According to LDA, MgZn3W4O16 in P2 has a theoretical min. direct gap of 2.991 eV.
At the optB88-vdW level, CaHSCl in P63mc (on the lattice of SrHSCl) shows a theoretical min. direct gap of 3.901 eV.
In the lab, MoO3 (orthorhombic alpha-MoO3, Pnma) shows a smallest direct gap of 3.2 eV (nanostructure, diffuse reflectance spectroscopy). At the PBE0+SOC level, beta′-MoO3 in P21/c shows a theoretical min. direct gap of 3.562 eV.
According to DSH, rhombohedral KNbO3 in R3m (+1.5% uniaxial strain along [1-100]) has a theoretical min. direct gap of 5.424 eV.
According to TPSSh, Ba2MgS2I2 in I4/mmm has a theoretical min. direct gap of 3.432 eV.
According to DD-RSH-CAM, SrZrO3 in R-3c has a theoretical min. direct gap of 6.624 eV.
According to evGW0@PBEsol, SrPdH4 in Immm (+1.5% shear strain between [001] and [100]) has a theoretical min. direct gap of 3.253 eV.
At the optB86b-vdW level, SrIn2S2Se2 in Cccm shows a theoretical min. direct gap of 1.952 eV.
At the HSE06+D3(BJ) level, SiAsH in P3m1 shows a theoretical min. direct gap of 3.746 eV.
At the GW (G0W0@r2SCAN) level, CdHg3ZnS5 in R3m (at 1.5 GPa) shows a theoretical min. direct gap of 0.766 eV.
According to DD-RSH-CAM, KTlO2 in R3m has a theoretical min. direct gap of 2.977 eV.
As measured, unstrained Cu2O (Pn-3m) has a band gap of 2.1 eV (298 K). According to PBEsol+D3(BJ), Cu2O in Pn-3m (+1.5% uniaxial strain along [110]) has a theoretical min. direct gap of 0.509 eV.